crystal & space group & case & functional & remark & result & experiment \\
\hline
AgMo & Cmmm & uniaxial strain ∥ [001]: +2%, transverse dimensions constant & LDA & - & density of states N(E) averaged over approximately E_F ± 0.2 eV 0.684 states/eV per atom; mean Fermi velocity ⟨v_F⟩ 5.538 10⁵ m/s & - \\
Ge9Si & Imm2 & - & PBEsol & - & mean atomic volume 22.6 Å³/atom & - \\
MnCr2B2 & P4/mbm & keeping the W2MnB2 lattice & PBEsol & - & net magnetic moment μ 0.54 μ_B/atom & - \\
L21 InMnNi2 & - & - & PBE & - & net magnetic moment μ 1.06 μ_B/atom & saturation moment per atom = 1.1 μB \\
Bi4AsO4Br & C2/m & external pressure of 1 GPa & r2SCAN & - & computed direct band gap 0.521 eV & - \\
MoWN2 & P3m1 & ε_[11-20] = +1.2%, uniaxial & PBE & - & mean atomic volume 10.3 Å³/atom & - \\
GeSi9 & Imm2 & +6.75% shear deformation between [100] and [001] & PET-OMAD-S (machine-learned potential) & - & ΔE vs. the undeformed cell 17.81 meV/atom; shear stress σ_s 4.104 GPa & - \\
SnGe3S2Se2 & Pm & ε_[010] = -1.2%, uniaxial & PBEsol & - & orientationally averaged effective hole mass (harmonic average) 0.366 m_e & - \\
In2B2PBi3 & Pmm2 & - & PET-MAD-S 1.6 (machine-learned potential) & doubtful: it relaxed to a cell whose proportions differ from the given one's by over 8% & mean atomic volume 27.0 Å³/atom & - \\
Cs6OCl4 & R-3c & - & PBEsol & - & mean atomic volume 37.2 Å³/atom & volume = 38.18 Å³/atom (diffraction) \\
Al2SiO5 & Pnnm & +4.5% uniaxial strain along [001] & PBEsol & - & mean atomic volume 11.0 Å³/atom & unstrained Al2SiO5 (Pnnm): volume = 10.70 Å³/atom (298 K, diffraction) \\
TiTa2ZrSi4 & Pmmm & - & r2SCAN & doubtful: it includes the strain energy of another functional's geometry & formation energy -0.35 eV per atom & - \\
Ni2CoMn & Pmm2 & (001) biaxial strain, ε = -4.5% & MEAM (force field) & - & ΔE vs. the undeformed cell 36.75 meV/atom; average in-plane normal stress (+ tensile, − compressive) -12.48 GPa & - \\
2H-WS2 & P63/mmc & - & LDA & - & mean atomic volume 17.1 Å³/atom & volume = 17.68 Å³/atom (diffraction) \\
TiPbBa2O6 & Pmm2 & ε_[100] = -3.6%, uniaxial & PET-OMAD-S (machine-learned potential) & - & mean atomic volume 14.3 Å³/atom & - \\
Ga2SeS & R3m & - & PET-OMat-S+D3(BJ) (machine-learned potential) & - & mean atomic volume 23.0 Å³/atom & - \\